First-principles data

| crystal | symmetry | case | theory | remark | result | experiment |
|---|---|---|---|---|---|---|
| gas-phase dissociative ionization e⁻ + Mo(EtCp)(CO)(NO) → Mo(EtCp)(NO)⁺ + CO + 2 e⁻ | - | - | B2GP-PLYP-D3(BJ)//ωB97X-D3(BJ) | not checked against measurements; the double hybrid and the other functionals disagree | thermochemical threshold at 0 K 9.34 eV | - |
| elemental silicon | - | interstitial Co, charge +1, spin 1, about Td symmetry, nucleus: Si with 4 Si at 2.36 to 2.39 Å and 1 Co at 2.74 Å, 2.74 Å from the atom with the most spin, mean of 6 alike | DFT-HSE06 | the isotropic part lacks core polarization | ²⁹Si isotropic hyperfine coupling constant -7.59 MHz; ²⁹Si anisotropic HFCC A_aniso (A∥ = A_iso + 2A_aniso) -0.70 MHz | - |
| InGaZnO4 in the amorphous state | - | O atom (bonded to 2 Ga and 2 Zn; to 1 Ga and 2 Zn without the defect; 3.53 Å from the defect) at an O vacancy (charge 0; the missing O was bonded to 2 Ga and 2 Zn; nearest metals Ga at 1.4 Å, Zn at 1.6 Å, Zn at 2.3 Å, Ga at 2.4 Å and Zn at 3.5 Å) | DFT-r2SCAN | such values missed their lab check; a learned potential made the glass | ¹⁷O quadrupole coupling constant (C_Q) -3.01 MHz; η (EFG) 0.35 | - |
| zirconium boride | P6/mmm | AlB2 prototype, fully relaxed shear in the (11-22)[11-2-3] slip system | DFT-r2SCAN | past the first instability in r2SCAN | shortest B–B bond length at peak stress among bonds present in the unstrained crystal 1.73 Å; largest separation of initially neighboring boron atoms at the highest stress reached 2.18 Å; min. Zr-B distance at max. stress (neighbors defined at zero strain) 2.47 Å; maximum Zr–B bond length at peak stress (bonds as defined in the unstrained crystal) 2.63 Å | - |
| Rh3InPbS2 | R-3m | crystal structure from r2SCAN | DFT-PBEsol | - | (ρ₀λ)_a, constant mean free path 35.9 ×10⁻¹⁶ Ω m²; resistivity–mean free path product for transport along c, constant-λ approximation 89.7 ×10⁻¹⁶ Ω m²; ρλ (constant λ, from direction-averaged σ) 44.9 ×10⁻¹⁶ Ω m² | - |
| isolated slab with 6 metal-atom layers built from bulk antipolar Pbca Hf0.5Zr0.5O2 in the (100) orientation | - | 10.0 x 5.2 x 5.1 Å reference cell for hkl, interleaved Hf and Zr planes, top and bottom surfaces each with 1 H2O adsorbed per 27 Å² cell | one-shot HSE06 on r2SCAN+rVV10 orbitals and geometries | not checked against measurements; sensitive to the arrangement of H; the k-mesh can miss a band edge | E_vac − E_VBM averaged over both surfaces 7.59 eV; E_vac − E_CBM averaged over both faces 1.90 eV; calculated band-gap energy (counting any surface states) 5.70 eV | - |
| dipolar dissociation (DD) channel e⁻ + MoO2FCl → O⁻ + [MoOFCl]⁺ + e⁻ (gas phase) | - | - | PBE0-D3(BJ)//ωB97X-D3(BJ) | not checked against measurements | thermochemical threshold at 0 K 14.00 eV | - |
| amorphous indium-gallium oxide (1:5 In:Ga) | - | H that isn't a hydroxyl's at interstitial H (charge 0; with a neutral H atom or a hole on O) | LAK on r2SCAN geometries | not checked against measurements; a learned potential made the glass; such forms are almost never the stable ones; most sites aren't minima in HSE06 | mean ¹H Fermi contact hyperfine coupling across 5 sites 1235 MHz; lowest ¹H Fermi contact hyperfine coupling among 5 sites 1116 MHz; isotropic part of the ¹H hyperfine tensor (highest value among 5 sites) 1327 MHz; standard deviation (1σ) of the ¹H isotropic hyperfine coupling constant over 5 sites 82 MHz | - |
| decomposition of adsorbed Ir(hfac)(CO) to adsorbed Ir(CO) and adsorbed hexafluoroacetylacetonate on Ir(111) | - | hfac: hexafluoroacetylacetonate | r2SCAN+rVV10//rev-vdW-DF2 | this method puts whole depositions too far uphill | ΔE_rxn (species adsorbed separately) 0.24 eV | - |
| Cl-covered Si(001)-(2×1) with rebonded SB step edges, apart from the reacting sites | - | reaction Cl* + H* → HCl(g) (recombinative desorption) at two neighbouring rebonded atoms at a step's foot (Ge-Cl and Ge-H), periodic surface cell, 4.73 nm² | transition-state theory on RPBE//r2SCAN+rVV10 | r2SCAN+rVV10 missed its lab check on barriers; a state with two lone dangling bonds may have a lower, spin-polarized form; the products lie above the transition state; the saddle may be that of another motion | log₁₀ of the first-order rate constant for barrier crossing at 400 °C, in s⁻¹ 2.2; log₁₀ of the first-order rate constant for barrier crossing at 600 °C, in s⁻¹ 5.0; log₁₀ of the first-order rate constant for barrier crossing at 800 °C, in s⁻¹ 6.8; log₁₀ of the first-order rate constant for barrier crossing at 1000 °C, in s⁻¹ 8.0 | - |
| ligand exchange [CeF(H2O)7]³⁺ + F⁻ → [CeF2(H2O)6]²⁺ + H2O in water | - | - | PBE0-D3(BJ)/SMD//B3LYP-D4 with 12 explicit outer waters | the same calculation in ωB97M-V/SMD missed its lab check; the method's mean absolute error on like measurements is 2.2 log units | decadic logarithm of the complexation constant at 25 °C 6.6 | - |
| moly disilicide | I4/mmm | C11b structure, (001)[110] shear, all other stress components relaxed | DFT-r2SCAN | - | elastic strain energy per atom at a shear strain of 21% 349.4 meV per atom; elastic strain energy per atom at a shear strain of 24.5% 455.1 meV per atom; elastic strain energy per atom at a shear strain of 26.2% 508.3 meV per atom; elastic strain energy per atom at a shear strain of 28% 566.1 meV per atom | - |
| the gas-phase dissociative ionization e⁻ + PCl2Br → PCl2 + Br⁺ + 2 e⁻ | - | - | CCSD(T)//ωB97X-D3(BJ) | not checked against measurements | thermochemical threshold at 0 K 14.23 eV | - |
| SiCl2I2* ⟶ SiCl2I* + I* at the Si-terminated (011) facet of RhSi (MnP structure type, lattice constants b < a < c) | - | - | rev-vdW-DF2 | this method missed its lab check | activation energy (Ea) relative to the adsorbed reactant state 0.13 eV; apparent activation barrier, referenced to the gas-phase reactant -0.76 eV | - |
| Ni adsorbed on Al-terminated NiAl(100) (CsCl structure, one adatom per cell) | - | surface cell area 131 Å² | PBEsol + Boltzmann transport | the same calculation in r2SCAN missed its lab check on pure metals | surface diffuseness 1 − p (0 = fully specular) 0.229; resistivity increase due to surface scattering times film thickness, per surface, for thick films 2.62 μΩ cm nm; defect cross-section for diffuse scattering 27.0 Å²; excess ρ·t over the clean surface for a normalized defect density of 1 nm⁻² 3.10 μΩ cm nm | - |
| (11-23)[1-100] symmetric tilt grain boundary in AlB2-type TiB2 | - | - | DFT-r2SCAN | not checked against measurements | work of separation into two free surfaces 4.36 J/m^2 | - |
| gas-phase abstraction Al(N(CH3)2)3 + OH → Al(CH3NCH2)(N(CH3)2)2 + H2O | - | - | ωB97X-D3(BJ) | - | Hirshfeld charge of Al in the first product 0.59 e; d(O–H) of the new bond in the second product 0.96 Å; Mayer's bond order for the new oxygen-hydrogen bond in the second-listed product 1.00; partial atomic charge of oxygen in the second product (Hirshfeld method) -0.33 e | - |
| titanium disilicide | Cmcm | W on the Ti site | DFT-r2SCAN | - | defect relaxation volume (216-site supercell) -1.5 Å3; separation between the defect atom and its nearest Si neighbour 2.59 Å; Δr(W), displacement of the defect atom from the site centre 0.07 Å; Q_Bader(W), defect atom 0.27 e | - |
| electron-attachment-induced SiH3 loss from gas-phase Sc(SiH3)3 giving Sc(SiH3)2⁻ | - | - | B2GP-PLYP-D3(BJ)//ωB97X-D3(BJ) | not checked against measurements; a ground state's spin is unsure | thermochemical threshold at 0 K 0.91 eV | - |
| reaction MnI(CO)3(g) + e⁻ → Mn(CO)3⁻(g) + I(g) | - | - | B2GP-PLYP-D3(BJ)//ωB97X-D3(BJ) | not checked against measurements; the double hybrid and the other functionals disagree; a ground state's spin is unsure | thermochemical threshold at 0 K 3.10 eV | - |
| zinc telluride | F-43m | 1/2[1-10](111) slip, shuffle plane, n-type with a carrier density of 10×10²⁰ cm⁻³ | DFT-r2SCAN | not checked against measurements | unstable stacking fault energy γ_usf with in-plane relaxation also allowed 404 mJ/m²; u_max/u_slip on the γ-line, relaxed both normal to the plane and sideways 0.5 | - |
| amorphous Ga2O3 | - | O atom (bonded to 3 Ga; 2.61 Å from the defect) at an O vacancy holding one H (charge -1; as H on metal; the missing O was bonded to 3 Ga; nearest metals Ga at 1.7 Å, Ga at 1.8 Å, Ga at 2.5 Å, Ga at 3.0 Å and Ga at 3.7 Å) | HSE06 on r2SCAN geometries | such values missed their lab check; a learned potential made the glass; metals trap two of the electrons, and in HSE06 such forms are almost never as stable as charge +1; the sign means little, as η is near 1 | ¹⁷O quadrupole coupling constant (C_Q) 3.04 MHz | - |
| antiparallel bilayer PtS2 with AbC AcB stacking | - | site letters run upward, anions uppercase, doped between two symmetric gate electrodes, Fermi statistics at 300 K, nuclei fixed, step = V_above − V_below with each vacuum potential extrapolated to mid-height between the outermost atoms | rev-vdW-DF2 | the same calculation in r2SCAN+rVV10 missed its lab check | out-of-plane potential step at hole sheet concentration ps = 3×10¹³ cm⁻² 94.4 mV; out-of-plane potential step at hole sheet concentration ps = 1×10¹³ cm⁻² 101.4 mV; out-of-plane potential step at hole sheet concentration ps = 0.3×10¹³ cm⁻² 104.0 mV; potential step ΔV at zero doping 105.2 mV; potential jump when doped with 0.3×10¹³ e⁻/cm² 102.2 mV; potential jump when doped with 1×10¹³ e⁻/cm² 95.5 mV | - |
| planar-constrained hexagonal h-GaN with 16.7% of the cations replaced by Gd | - | relaxed lattice parameters and positions (zero stress), one Ga40Gd8N48 SQS, no configurational averaging | HSE06 on r2SCAN+rVV10 geometries | this method missed its lab check; 4f levels left out | calculated band-gap energy (counting any defect levels) 2.27 eV | - |
| gas-phase reaction Hf(NCO)(NMe2)3 → Hf(NMe2)3 + NCO | - | - | a collision-limit estimate on r2SCAN-D4//PBE0-D3(BJ) | not checked against measurements | upper limit of log10 k∞ (k∞ in s⁻¹) at 200 °C -40.2; upper limit of log10 k∞ (k∞ in s⁻¹) at 300 °C -29.9; upper limit of log10 k∞ (k∞ in s⁻¹) at 400 °C -22.7 | - |
| WC-type zirconium monotelluride | - | - | RPBE | - | cell parameter a 3.825 Å; cell length c 3.910 Å | a = 3.763, c = 3.862 Å (diffraction) |
| phosphorus substituting for a threefold-coordinated silicon atom bonded to three nitrogen atoms close to the interface of SiO2 on Si3N4 | - | a-Si3N4 side of interface 1, d = 2.0 Å | HISS | one site in one model; the glass itself may hold the carrier; the same calculation in HSE06 missed its lab check | thermodynamic charge-state transition energy (+1/0) measured from the valence band top of amorphous Si3N4 0.64 eV | - |
| an antiparallel bilayer of WS2 on MoS2 in AbA CbC stacking | - | sites lettered from the bottom, anions in capitals, strained to a common lattice | RPA@PBEsol on r2SCAN+rVV10 geometries | not checked against measurements; sensitive to the layer spacing, which this method didn't relax | ΔE relative to AbA BaB stacking 15.05 meV per unit cell | - |
| an isolated pair of neutral V and Os atoms | - | lowest electronic state found, spin-unrestricted | scalar-relativistic r2SCAN | - | ⟨S^2⟩ at 0.3 Å separation 8.77; ⟨S^2⟩ at 0.35 Å separation 8.76; ⟨S^2⟩ at 0.4 Å separation 0.76; ⟨S^2⟩ at 0.45 Å separation 3.76; ⟨S^2⟩ at 0.5 Å separation 3.76; ⟨S^2⟩ at 0.6 Å separation 3.76 | - |
| one Pb atom on suspended single-layer 1H-TaS2 containing one Ta vacancy | - | - | rev-vdW-DF2 | not checked against measurements | out-of-plane migration barrier through the layer from the landing site 0.90 eV | - |
| hcp Ru(0001) with a N coverage of 7.9 atoms/nm², randomly deposited and annealed | - | configurational average (2 samples), supercell area A = 101 Å² | DFT-r2SCAN | not checked against measurements | k∥-conserving fraction of electron reflection 0.20; fraction of electrons reflected into a different band 0.60 | - |
| pristine TiN(100) | - | reaction Mo(NtBu)2(NMe2)2 → C12H29MoN4* + H* (by C-H scission, with the H going to the surface's N; Mo(NtBu)2(NMe2)2 = bis(tert-butylimido)bis(dimethylamido)molybdenum), simulation cell cross-section 1.78 nm² | optB88-vdW//r2SCAN+rVV10 | not checked against measurements; other bonds change too; the product is barely a minimum | ΔEr for forming the adsorbed products from the non-interacting reactants -2.03 eV | - |